Computed values

- alpha-cobalt metavanadate (space group No. 12): r²SCAN+U volume 11 Å³/atom; vs observed: CoV2O6 (C2): volume = 11.12 Å³/atom (diffraction)
- BaCo2Ge2 (space group No. 70): r²SCAN volume 20 Å³/atom